Simulation summary

Experimentally, Al2O3 (R-3c) has a volume of 8.47 Å³/atom (diffraction). We ran DFT (r2SCAN) on monoclinic Al2O3 (space group Cm) and found that its volume is 10 Å^3/atom.

We ran DFT (r2SCAN) on monoclinic CsGeBi (space group P2_1/c) (spin-unpolarized) and found that its volume is 45 Å^3/atom.

When rhombohedral LuV(BO3)2 (space group R-3) is calculated with r2SCAN+U, the volume is 10 Å^3/atom.

We ran DFT (r2SCAN) on orthorhombic BiGaO3 (space group Amm2) and found that its volume is 14 Å^3/atom.

We ran DFT (r2SCAN) on Cs3Fe4Co2As6 (space group Immm) and found that its volume is 24 Å^3/atom.

When K3NbO4 (space group P-1) is calculated with r2SCAN+rVV10, the volume is 16 Å^3/atom.

When triclinic ordered Hg2GaTe3I0.5Br0.5 (space group P1) is calculated with r2SCAN+rVV10, the volume is 34 Å^3/atom.

We ran r2SCAN+rVV10 on Ge3Te5 (space group R-3m) and found that its volume is 27 Å^3/atom.

When Cu7Ge (space group Pmn21) is calculated with DFT (r2SCAN), the volume is 12 Å^3/atom.

We ran DFT (r2SCAN) on cubic Cs2Sn2S3 (space group I2_13) and found that its volume is 41 Å^3/atom.

We ran hybrid DFT (HSE06) on monoclinic Si13F42 (space group Pm) and found that its volume is 20 Å^3/atom.

We ran r2SCAN+rVV10 on cubic ordered Mg0.75Hg0.25Te (space group P-43m) and found that its volume is 34 Å^3/atom.